DFT results

SrGe2I6 (space group C2/m), -2% biaxial strain in the (001) plane / evGW0@r2SCAN / computed VBM–CBM gap 3.46 eV
V-Ni-Bi compound VNiBi (space group P6_3/mmc) / HISS (remark: not the ground state) / computed VBM–CBM gap 0.00 eV
high-temperature hexagonal barium aluminum oxide, (0001)-plane biaxial strain: +1.2% / HSE06 hybrid DFT / computed VBM–CBM gap 5.49 eV [experiment: unstrained BaAl2O4 (P63): band gap 5.8 eV (approximate)]
C15Bi2O15W3 (space group P-1), at p = 1.5 GPa / DD-PBE0+SOC / computed VBM–CBM gap 2.77 eV
Ca3Ga3Sn2VO14 (space group P321), with the lattice vectors of Ca3Al3Sn2VO14 / BLYP / computed VBM–CBM gap 1.78 eV
Co-Pd-Ni compound Co2Pd2Ni3 (space group Cm) / HISS / computed VBM–CBM gap 0.00 eV
MoWZr2S8 (molybdenum tungsten zirconium sulfide) (space group P3m1) / HSE06+D3(BJ) / computed VBM–CBM gap 0.00 eV
α-cristobalite germanium(IV) oxide (space group P4_12_12), -2% strain applied along the [100] axis / HSE06 hybrid DFT / computed VBM–CBM gap 5.57 eV [experiment: unstrained GeO2 (rutile, P42/mnm): band gap 4.68 eV (10 K, optical absorption)]